Calculated properties

DFT-r2SCAN predicts that Ba4Nb2O9 in P6_3/m has a volumetric mass density of 5.49 g/cm3, an energy above the convex hull of competing phases of -5 meV per atom and an E_coh of 6.23 eV/atom.
r²SCAN+rVV10 gives Hf4GaP in P4/mcc a volumetric mass density of 12.28 g/cm3, an energy above the convex hull of competing phases of 30 meV per atom, an E_coh of 6.37 eV/atom and an electronic density of states at the Fermi level N(EF) of 0.36 per eV per atom.
r²SCAN+rVV10 predicts that NaV6Se8 in R-3 has an average volume per atom of 20.4 A^3/atom.
DFT-r2SCAN gives ZnIn2SnO6 in R3 a lowest antisite pair formation energy of 0.03 eV.
DFT-r2SCAN predicts that Y4SeS2 in R-3m has a rigidity modulus of 42 GPa and an E-modulus of 106 GPa.
DFT-r2SCAN gives Mn2Ru3Ga4 in P-3m1 a maximum on-site magnetic moment of 3.60 μ_B, a spontaneous magnetization of 0.00 T, an unsigned degree of spin polarisation at EF of 0.00 % and a lowest energy among non-FM spin configurations, referenced to FM of -142 meV per magnetic atom.
DFT-r2SCAN predicts that Er2FeGa8 in P4/mmm (remark: 4f moments left out) has a maximum on-site magnetic moment of 2.01 μ_B, a spontaneous magnetization of 0.00 T and an unsigned degree of spin polarisation at EF of 0.00 %.
DFT-r2SCAN predicts that a neutral vacant Pt site in RbPt2S3 in R-3m (under platinum-rich conditions) has a formation energy E_f of 2.68 eV.
DFT-r2SCAN predicts that Nb4NiSn2 in I4/mcm has a volumetric mass density of 8.20 g/cm3, an energy above the convex hull of competing phases of 108 meV per atom, an E_coh of 5.42 eV/atom and an electronic density of states at the Fermi level N(EF) of 0.81 per eV per atom.
DFT-r2SCAN gives CrNbO4 (chromium niobate) in Pbcn a theoretical Eg^dir of 1.89 eV. Experimentally, CrNbO4 (alloy, P42/mnm) has a band gap of 2.39 eV (UV-vis diffuse reflectance).
DFT-r2SCAN gives Cu16Fe8SbSi7Se32 in C2 a volumetric mass density of 5.23 g/cm3, an energy above the convex hull of competing phases of 37 meV per atom and an E_coh of 3.72 eV/atom.
DFT-HSE06 predicts that Cu2GeTeS2 in Cc has a theoretical band gap of 0.63 eV.
RPBE predicts that ordered Ta1.75Nb0.25W in Immm (slab: large) (remark: −2.41 eV on another face) has an energy of nitrogen adsorption with the revised Perdew–Burke–Ernzerhof (RPBE) functional of -2.10 eV.
DFT-r2SCAN gives the (111) surface of CeIn2Bi in P4/mmm a surface energy σ of 0.55 J m-2.
DFT-r2SCAN predicts that Mn5Ga3 in P4/mmm has a K0 of 72 GPa.
r²SCAN+rVV10 predicts that Zr7MoN8 in Fm-3m has a formation enthalpy of -1.81 eV/atom.
G₀W₀@r²SCAN predicts that LuAlO3 in Pnma (atoms: as cut) has a theoretical G0W0 band gap of 8.85 eV.
DFT-r2SCAN predicts that Sc5Re2C7 in Cmmm has a K0 of 190 GPa.
DFT-r2SCAN predicts that the Zr5Sb3(11-22) surface in P6_3/mcm has an E_vac − EF of 3.69 eV.
r²SCAN+rVV10 gives a (100) slab of blue gold (AuIn2) a surface energy σ of 0.97 J m-2.
DFT-r2SCAN predicts that the chalcopyrite BeSiAs2(110) surface (remark: on (110), nearest to As and Si) has a ΔE‡_diss(H2*, r²SCAN) of 0.50 eV, an energy barrier for dissociating gaseous H2 on the surface (r²SCAN) of 0.444 eV and a transition-state energy ETS for dissociative adsorption of H2 (r²SCAN) of 0.44 eV.
r²SCAN+rVV10 gives BeZnSn2As4 in I-4 a theoretical band gap of 0.83 eV.
r²SCAN+U predicts that Cu15Mg8GeO32 in C2/m has a volumetric mass density of 4.67 g/cm3 and an electronic density of states at the Fermi level N(EF) of 0.118 per eV per atom.
DFT-HSE06 predicts that MgSeO3 (magnesium selenite) in C2/c has a theoretical Eg^dir of 5.70 eV, a theoretical Eg (with SOC) of 5.68 eV, a volumetric mass density of 3.63 g/cm3 and an energy above the convex hull of competing phases of -62 meV per atom.
BEEF-vdW, on RPBE's structures gives the Ca2Rh3Ge5(101) surface in Ibam (slab: large) an adsorption energy ΔE_H calculated with the BEEF-vdW functional of -0.19 eV, an adsorption energy ΔE_S calculated with the BEEF-vdW functional of -1.314 eV and a ΔE_H* − ΔE_S* from BEEF-vdW of 1.12 eV.
r²SCAN+rVV10 gives Li4OI2 in I4/mmm an average volume per atom of 18.3 A^3/atom.
r²SCAN+D4 predicts that Sb2AsSe2 in C2/m has a K0 of 30 GPa.
DFT-r2SCAN predicts that interstitial S in Zr5O2N5 in C2/m (remark: with one N atom pushed out of its site, with the framework broken) has an Eb of one added S atom of -2.53 eV.
DFT-HSE06 predicts that GeSiTe3 in P1 has a theoretical band gap of 1.64 eV.
r²SCAN+rVV10 gives PdIn2 in Fm-3m an average volume per atom of 21.4 A^3/atom.
r²SCAN+rVV10 predicts that the PdHfTe2(100) surface in P2_1/c has a surface energy σ of 0.17 J m-2.
DFT-r2SCAN predicts that Ir4BeAl3 in P4/mmm has a theoretical band gap of 0.00 eV.